orthorhombic Eu2TiO5: theory against experiment

Volume
- lab: 14.05 Å³/atom (diffraction)
- calculated, DFT-r2SCAN: 14.08 Å³/atom